Calculated properties

AuGeTaO₅ [#15], at the lattice parameters of AgGeTaO₅ | HSE | calculated band gap: 2.52 eV
In2GaF5 [I4mm] | QSGW | calculated band gap: 5.52 eV
HfPtNi₂ [#123] | BEEF-vdW | volume: 14.3 Å³/atom
ScGa₄AlSb₆ [#156] | GGA-PBEsol | volume: 29.6 Å³/atom
Co₂Al₂SnSi [#74] | HSE | volume: 15.0 Å³/atom
MnGa [#63], [100]–[010] shear strain: +3.6% | HISS | net moment: 2.07 μB/atom
Sr2RuN2 [I4/mmm] | PET-MAD-S 1.6 (machine-learned potential) | lowest optical phonon at the zone centre (negative if imaginary): 105.7 cm⁻¹
Cs4Cd2SeS3 [Cm] | HSE | mean distance from S to its 2 nearest neighbours: 2.585 Å | mean distance from Se to its 2 nearest neighbours: 2.702 Å
V₂NbCN₂ [#44] | r2SCAN+SOC | energy of formation: -0.88 eV/atom
monoclinic wolframite-type CuWO₄ | GGA-PBEsol (remark: not the ground state) | volume: 10.7 Å³/atom; vs lab value: CuWO4 (P-1): volume 11.10 Å³/atom (diffraction)
SnGeO₄ [#18] | GGA-PBEsol | volume: 10.6 Å³/atom
NbRu₄Al₃ [#47] | MS1 | volume: 13.9 Å³/atom